formula & symmetry & system & functional & remark & result & expt. \\
\hline
AlNb$_{2}$Sb$_{3}$ & P-4m2 & Bi substitutional on Sb ($\mathrm{Bi_{Sb}}$) (8-fold site), 1 out of 24 & r2SCAN & - & lattice constant a 3.840 Å; lattice constant c 8.373 Å; mean distance from the doped site to its 8 nearest neighbours 2.826 Å; change in volume per atom 0.429 % & - \\
Pt8Sb & I4/mmm & neutral Pt vacancy (next to 11 Pt and 1 Sb), 27-atom cell & HSE06 & - & density of states within about 0.4 eV of the Fermi level 0.709 states/eV per atom & - \\
NaScP2S6 & Fdd2 & Ge substituting for P, 25% Ge & TPSS & doubtful & net spin moment of the cell 0.333 μB; largest spin moment on one atom 0.045 μB & - \\
hexagonal YH3O3 & P63/m & - & r2SCAN & - & volume 8.6 Å³/atom & volume 8.59 Å³/atom (diffraction) \\